Computed values

formula; symmetry; case; method; remark; result; measured
layered LiTiO2; R-3m, No. 166; -; r²SCAN; -; "density of states within about 0.2 eV of the Fermi energy 0.400 states/eV per atom; average vF 3.819 10⁵ m/s"; -
CaMnSi; P4/nmm; +1.5% uniaxial strain along [001], other dimensions held; GGA-PBE; -; "density of states within about 0.2 eV of the Fermi energy 0.713 states/eV per atom; near-EF spin polarization -14.54 %; largest local magnetic moment (spin contribution) 2.067 μ_B"; unstrained CaMnSi (P4/nmm): ordered moment = 3.3 μB (for Mn, roughly, by neutron diffraction)
Ni2FeClBr5; P3m1, No. 156; -; r²SCAN; -; "density of states within about 0.2 eV of the Fermi energy 0.353 states/eV per atom; near-EF spin polarization -100 %; largest local magnetic moment (spin contribution) 3.586 μ_B"; -
CsCl-type LuIr; -; (001) plane strained biaxially by -0.5%; PBEsol+SOC; doubtful; "density of states within about 0.2 eV of the Fermi energy 0.197 states/eV per atom; average vF 2.281 10⁵ m/s"; -
Cr2NbMoN4; P3m1; -; GGA-PBEsol; -; density of states within about 0.2 eV of the Fermi energy 0.491 states/eV per atom; -
YAl2 (yttrium dialuminide); Fd-3m, No. 227; (001) plane strained biaxially by +1%; GGA-PBEsol; -; "density of states within about 0.2 eV of the Fermi energy 0.599 states/eV per atom; strain energy per atom 2.433 meV/atom; average of the two in-plane principal stresses (tension taken as positive) 1.919 GPa"; -
CuSe (copper monoselenide); P4/nmm, No. 129; (001) plane strained biaxially by +0.8%; PBE+SOC; -; density of states within about 0.2 eV of the Fermi energy 0.696 states/eV per atom; -
La3AlN; Pm-3m, No. 221; in the Er3AlN lattice; MS2; -; density of states within about 0.2 eV of the Fermi energy 0.474 states/eV per atom; -
Ge2BiGaTe5; P3m1, No. 156; +1% axial strain in the [1-100] direction; LDA; doubtful: the cells may differ in a second way, such as a distortion that only some of them made, so their differences needn't come from the stated change; density of states within about 0.2 eV of the Fermi energy 0.350 states/eV per atom; -
CrB-type yttrium monosilicide; Cmcm, No. 63; (100) plane strained biaxially by -2.4%; LDA; -; "density of states within about 0.2 eV of the Fermi energy 0.514 states/eV per atom; average vF 4.401 10⁵ m/s"; -
LaCo2B2; I4/mmm; -; GGA-PBE; -; density of states within about 0.2 eV of the Fermi energy 0.428 states/eV per atom; -
AuAg2Sn3; Fmm2, No. 42; uniaxial strain ∥ [100]: -3%, transverse dimensions constant; GGA-PBEsol; -; "density of states within about 0.2 eV of the Fermi energy 0.335 states/eV per atom; uniaxial tensile stress (negative in compression) -4.503 GPa"; -
Fe2PtNi5; Pmmm; -; MS2; -; "density of states within about 0.2 eV of the Fermi energy 0.613 states/eV per atom; near-EF spin polarization -52.49 %; largest local magnetic moment (spin contribution) 3.163 μ_B"; -
Ru2AsTe; Pmm2; -; r²SCAN; -; "density of states within about 0.2 eV of the Fermi energy 0.433 states/eV per atom; average vF 3.990 10⁵ m/s"; -
NbSSe; P-6m2, No. 187; -; LDA (VWN); -; density of states within about 0.2 eV of the Fermi energy 0.903 states/eV per atom; -
Pd2RuNiGe2; P-6m2, No. 187; under an applied pressure of 5 GPa; GGA-PBEsol; -; density of states within about 0.2 eV of the Fermi energy 0.537 states/eV per atom; -
CsCl-type lead(II) telluride; -; -; GGA-PBEsol; -; "density of states within about 0.2 eV of the Fermi energy 0.603 states/eV per atom; average vF 6.131 10⁵ m/s"; -
Sn3WS4Se4; -; two-dimensional crystal, in the Mo3WS4Se4 lattice; GGA-PBE; -; density of states within about 0.2 eV of the Fermi energy 0.516 states/eV per atom; -
NbRu2Al; P4/mmm, No. 123; uniaxial strain ∥ [100]: +2.4%, transverse dimensions constant; LDA; -; density of states within about 0.2 eV of the Fermi energy 0.329 states/eV per atom; -
L10 NiFe; P4/mmm, No. 123; -; GGA-PBEsol; -; "density of states within about 0.2 eV of the Fermi energy 0.621 states/eV per atom; average vF 4.495 10⁵ m/s; near-EF spin polarization -34.97 %; largest local magnetic moment (spin contribution) 2.562 μ_B"; NiFe (alloy, Fm-3m): ordered moment = 2.6 μB (for Fe, neutron diffuse scattering)
Fe4CoPt2Ni; Cm, No. 8; (001) plane strained biaxially by -1.5%; optB88-vdW; -; "density of states within about 0.2 eV of the Fermi energy 0.876 states/eV per atom; near-EF spin polarization -28.40 %; largest local magnetic moment (spin contribution) 2.663 μ_B"; -
ZnGeN2 (zinc germanium nitride); P-6m2, No. 187; under an applied pressure of 1.5 GPa; r2SCAN+rVV10; -; density of states within about 0.2 eV of the Fermi energy 0.349 states/eV per atom; -
Pt3Cd3Al2; Pmm2; -; GGA-PBEsol; -; density of states within about 0.2 eV of the Fermi energy 0.316 states/eV per atom; -
GaNbO2Se2; Cmmm, No. 65; -; SCAN; doubtful; density of states within about 0.2 eV of the Fermi energy 0.075 states/eV per atom; -
Hf5CN4; R-3m; +1.5% uniaxial strain along [1-100]; GGA-PBE; -; "density of states within about 0.2 eV of the Fermi energy 0.299 states/eV per atom; strain energy per atom 2.873 meV/atom; uniaxial tensile stress (negative in compression) 5.288 GPa"; -
Ga2NP; R3m, No. 160; -2.4% axial strain in the [0001] direction; GGA-PBEsol; -; "density of states within about 0.2 eV of the Fermi energy 0.065 states/eV per atom; strain energy per atom 6.412 meV/atom; uniaxial tensile stress (negative in compression) -5.496 GPa"; -
rock-salt tantalum mononitride; -; -; GGA-PBEsol; -; density of states within about 0.2 eV of the Fermi energy 0.407 states/eV per atom; -
Ti2HfCN2; P3m1; -; GGA-PBEsol; -; density of states within about 0.2 eV of the Fermi energy 0.363 states/eV per atom; -
rutile niobium dioxide; -; -; r²SCAN; -; density of states within about 0.2 eV of the Fermi energy 0.487 states/eV per atom; -
CaSrNb2O6; P4/mmm, No. 123; -; GGA-PBE; -; density of states within about 0.2 eV of the Fermi energy 0.237 states/eV per atom; -
NbSnSe4; P-3m1, No. 164; -; PBE+D3(BJ); -; density of states within about 0.2 eV of the Fermi energy 0.379 states/eV per atom; -
Ge2WCrTe6; -; two-dimensional crystal, isotropic in-plane strain of +4.8%; PW91; -; "density of states within about 0.2 eV of the Fermi energy 0.761 states/eV per atom; near-EF spin polarization 9.26 %; largest local magnetic moment (spin contribution) 3.072 μ_B"; -